GaZr₄N₃ in P6₃/mmc, hexagonal was studied in DFT (r2SCAN), where its calculated E_gap equals 0.0 eV. R-manganese dioxide was studied in r²SCAN+U, where its calculated E_gap equals 1.9 eV. Measurements on MnO2 (β, P42/mnm) find a band gap of 0.26 eV. Within DFT (r2SCAN), Sc₄Ge₂O in I4/mmm, tetragonal is found to have a calculated E_gap of 0.0 eV. Within r²SCAN+rVV10, Bi2WO4(TeO3)2 in C2/c is found to have a calculated E_gap of 3.1 eV. Within DFT (r2SCAN), Sc2O in I41/amd is found to have a calculated E_gap of 0.0 eV. Within DFT (r2SCAN), Na₂BaMg(PO₄)₂ in P-3, trigonal is found to have a calculated E_gap of 6.1 eV. NiSnF₄ in P-1, triclinic was studied in r²SCAN+U, where its calculated E_gap equals 3.5 eV. Within r²SCAN+rVV10, SnSe2 in I-42d is found to have a calculated E_gap of 1.5 eV. In experiments on SnSe2 (1T layered hexagonal (trigonal), P-3m1), the band gap is 1.0 eV (optical absorption). La₂WN₄ in Fddd, orthorhombic was studied in DFT (r2SCAN), where its calculated E_gap equals 1.9 eV. Ba2MoO4 in I4/mmm was studied in DFT (r2SCAN), where its calculated E_gap equals 0.0 eV. Ag₂Mo₃Te₃O₁₆ in C2, monoclinic was studied in DFT (r2SCAN), where its calculated E_gap equals 2.2 eV. When it is measured, the band gap is 2.85 eV. cadmium germanium nitride (CdGeN₂) in I-42d, tetragonal was studied in DFT (r2SCAN), where its calculated E_gap equals 1.2 eV. Within DFT (r2SCAN), RbBS3 in P21/c is found to have a calculated E_gap of 2.7 eV. Within r²SCAN+rVV10, MgAl2S4 in R-3m is found to have a calculated E_gap of 2.5 eV. In experiments on MgAl2S4 (Pnma), the optical gap is 4.33 eV (at 13 K, by optical absorption, on a single crystal). Within r²SCAN+U, Fe2P2O7 in P-1 is found to have a calculated E_gap of 3.5 eV. AgPdF₆ in P-1, triclinic was studied in DFT (r2SCAN), where its calculated E_gap equals 0.6 eV.